Within HISS, Rh6SrSbAs3 [P-6m2, #187] is found to have a DOS within ~0.4 eV of EF of 0.364 states/eV per atom. the plutonium antimonide(110) surface [Fm-3m, #225] (d_slab = 10.9 Å) was studied in BLYP, where its net magnetic moment μ equals 2.53 μB per atom. Within DFT (r2SCAN), the AuBaO2(11-20) surface [P63/mmc, #194] (d_slab = 10.5 Å) is found to have a surface energy of 0.43 J/m². Within hybrid DFT (HSE06), ZnCdMgS3 [Imm2, #44] is found to have a computed VBM–CBM gap of 3.15 eV. Within PET-OMAD-S (machine-learned potential), a neutral Ca monovacancy (V(Ca)) in Pt2YCa [P4/mmm, #123] (32-atom supercell, referenced to the pure elements) is found to have an E_form of 2.85 eV. A neutral S monovacancy (V(S)) (site 4 of 4) in Y5S7 [C2/m, #12] (36-atom cell, S-rich growth conditions) was studied in hybrid DFT (HSE06) (remark: doubtful: it includes the strain energy of another functional's geometry), where its E_form equals 4.74 eV. Within DFT-PBEsol, Pt2Mo [C2/m, #12] is found to have an average volume per atom of 14.8 Å^3/atom. In experiments on Pt2Mo (Immm), the volume is 15.06 Å³/atom (diffraction). Within DFT (r2SCAN), a neutral Ti monovacancy (v(Ti)) (site 2 of 5) in V3Ti5C4 [Cm, #8] (36-atom supercell, referenced to the pure elements) is found to have an E_form of 5.06 eV.